| compound | space group | system | functional | remark | result | lab value |
|---|---|---|---|---|---|---|
| SnMoS2Se2 | Cm | sheet, 1 layer | DFT (LDA) | - | calculated bandgap energy 0.00 eV | - |
| Ni | - | - | DFT-PBEsol | - | N(E) within ~0.4 eV of E<sub>F</sub> 1.470 states/eV per atom; spin polarization near the Fermi level -70.64 %; largest local magnetic moment (spin contribution) 0.701 μB | ordered moment = 0.6 μB (for Ni, reduced to saturation at 0 K) |
| ordered Sb<sub>2</sub>Se<sub>1.5</sub>Te<sub>1.5</sub> | C2/m | (010)-oriented surface, 8.3 Å thick film | PET-OMAD-S (machine-learned potential) | - | γ<sub>surf</sub> 0.30 J/m^2 | - |
| ScAlN2 | P4/mmm | (110) surface, 6.4 Å film | DFT-r2SCAN | doubtful: it includes the strain energy of another functional's geometry | γ<sub>surf</sub> 1.13 J/m^2 | - |
| CoPdNi | - | slab model of the (11-20) surface, thickness ~8 Å, Pt replacing the outermost Pd atoms | DFT-PBEsol | - | work function Φ 4.91 eV | - |
| Fe<sub>3</sub>Sn | P6<sub>3</sub>/mmc | (0001)-oriented surface, 8.5 Å thick film | DFT-r2SCAN | - | magnetic moment 1.95 μB per atom | - |
| TaVO<sub>5</sub> | P2<sub>1</sub>/m | (010)-oriented surface, 3.7 Å thick film | DFT-r2SCAN | - | γ<sub>surf</sub> 0.60 J/m^2 | - |
| AuIn | P4/mmm | (110)-oriented surface, 5.3 Å thick film | revPBE | doubtful: it includes the strain energy of another functional's geometry | γ<sub>surf</sub> 0.24 J/m^2 | - |
| Ti3Mo3Al2C4 | P3m1 | neutral Ti vacancy (site 1 of 3), 48-atom cell | DFT-PBE | - | average outward breathing displacement of the defect's nearest neighbours 0.034 angstrom; displacement d<sub>max</sub> of the most displaced host atom 0.059 angstrom | - |
| PtPd<sub>5</sub>GeSi<sub>2</sub> | P1 | - | WC | - | N(E) within ~0.4 eV of E<sub>F</sub> 0.233 states/eV per atom | - |
| Hf<sub>2</sub>Ti<sub>2</sub>NbN<sub>5</sub> | Imm2 | neutral Hf vacancy defect (site 1 of 2), 50-atom cell, μ<sub>i</sub> = μ<sub>i</sub>(pure element) | DFT-r2SCAN | doubtful: it includes the strain energy of another functional's geometry | energy of formation 1.87 eV | - |
| ordered ZnS<sub>0.5</sub>Se<sub>0.5</sub> | P3m1 | neutral S antisite on the Se site (site 2 of 2), cell size N<sub>atoms</sub> = 32 | rev-vdW-DF2 | - | calculated maximum gap around the Fermi energy 1.191 eV; calculated HOMO-LUMO energy gap ΔE<sub>HL</sub> 1.191 eV | - |
| Al2SbAs | P-4m2 | - | DFT-r2SCAN | - | Voigt–Reuss–Hill shear modulus 37.82 GPa; Young's modulus (Voigt–Reuss–Hill average) 94.93 GPa; mixing energy relative to AlSb and AlAs in the F-43m structure 39.81 meV per atom | - |
| FeB-type YNi | Pnma | (001)-oriented surface, 10.8 Å thick film | DFT-PBE | doubtful: it includes the strain energy of another functional's geometry | γ<sub>surf</sub> 1.29 J/m^2 | - |
| NbWSe<sub>2</sub>Te<sub>2</sub> | P-6m2 | Sb substituting for W, 1 in every 4 substituted | rev-vdW-DF2 | - | lattice parameter a 3.547 angstrom; c-axis length 13.75 angstrom; ⟨d<sub>NN</sub>⟩ (dopant site, 6-fold coordination) 3.005 angstrom; ΔV<sub>atom</sub>/V<sub>atom</sub> 4.623 % | - |
| CoNiSi<sub>2</sub> | Pmc2<sub>1</sub> | (010)-oriented surface, 17.3 Å thick film | SevenNet-0 (machine-learned potential) | - | γ<sub>surf</sub> 2.73 J/m^2 | - |
| HfSiO4 | I41/amd | (110) surface, 9.4 Å film | DFT-PBE | - | electron affinity χ 3.45 eV | - |
| LaY<sub>3</sub>Ta<sub>2</sub>Nb<sub>2</sub>O<sub>16</sub> | C2 | - | DFT-PBEsol | - | mixing energy relative to La<sub>2</sub>TaNbO<sub>8</sub> and Y<sub>2</sub>TaNbO<sub>8</sub> in the C2 structure 8.278 meV per atom; reciprocal of the direction-averaged inverse hole effective mass 1.918 m0 | - |
| ordered Zr<sub>0.5</sub>Ti<sub>0.5</sub>Si | Pmn2<sub>1</sub> | (010)-oriented surface, 13.5 Å thick film | DFT-PBE | - | work function Φ 2.61 eV | - |
| B11 ZrAg | P4/nmm | (001) surface, 13.1 Å film | rev-vdW-DF2 | doubtful: it includes the strain energy of another functional's geometry | γ<sub>surf</sub> 2.52 J/m^2 | - |
| Al<sub>2</sub>GaBAs<sub>4</sub> | P-42m | - | PET-MAD-S 1.6 (machine-learned potential) | - | Voigt–Reuss–Hill shear modulus 53.35 GPa; Young's modulus (Voigt–Reuss–Hill average) 130.4 GPa; highest zone-center phonon frequency of the computed cell 510.1 cm-1; mixing energy relative to Al<sub>3</sub>GaAs<sub>4</sub> and GaB<sub>3</sub>As<sub>4</sub> in the P-43m structure 76.66 meV per atom; Hill-averaged Poisson ratio 0.222; H<sub>V</sub> (empirical estimate) 8.056 GPa | - |
| MgAg | Pm-3m | (110)-oriented surface, 11.4 Å thick film | DFT-PBE | - | work function Φ 4.03 eV | - |
| L12 TiNi<sub>3</sub> | - | (111)-oriented surface, 8.2 Å thick film | r²SCAN+rVV10 | - | N(E) within ~0.2 eV of E<sub>F</sub> 0.925 states/eV per atom | - |
| ordered Ga<sub>0.4</sub>In<sub>0.6</sub>As | Cm | neutral Ga vacancy defect (site 2 of 2), 40-atom cell, μ<sub>i</sub> = μ<sub>i</sub>(pure element) | DFT-PBEsol | doubtful | energy of formation 2.93 eV | - |
| ordered Cd<sub>0.75</sub>Zn<sub>0.25</sub>Te | Cm | (010)-oriented surface, 6.8 Å thick film | DFT-PBEsol | - | average distance from each atom to its closest neighbor 2.680 angstrom; distance between the top and bottom atomic planes of the slab 5.006 angstrom; shortest nearest-neighbor distance 2.562 angstrom | - |
| MnZn<sub>3</sub> | P4/mmm | neutral Mn vacancy defect, 32-atom supercell, Zn-rich conditions | DFT-PBE | - | energy of formation 0.47 eV | - |
| TiGeO<sub>4</sub> | Cmmm | - | DFT (LDA) | - | average volume per atom 9.6 Å^3/atom | - |
| TaC | - | slab model of the (11-20) surface, thickness ~11 Å, Ge replacing the outermost C atoms | DFT-PBEsol | - | work function Φ 4.83 eV | - |
| Bi<sub>3</sub>Sb<sub>3</sub>Se<sub>4</sub>Te<sub>5</sub> | P1 | S substituting for Se (site 3 of 4), 1 in every 8 substituted | DFT-HSE06 | - | calculated maximum gap around the Fermi energy 0.402 eV; calculated HOMO-LUMO energy gap ΔE<sub>HL</sub> 0.402 eV | - |
| TiNbCuAl<sub>5</sub> | P4/mmm | neutral Cu vacancy defect, 32-atom cell, μ<sub>i</sub> = μ<sub>i</sub>(pure element) | optB88-vdW | doubtful: it includes the strain energy of another functional's geometry | energy of formation 0.98 eV | - |
| NiCu | C2/m | - | DFT-PBEsol | - | magnetic moment 0.13 μB per atom | - |
| Cs2SiF6 | Fm-3m | (110) surface, 9.4 Å film | DFT-PBEsol | - | E<sub>vac</sub> − E<sub>VBM</sub> 7.86 eV | - |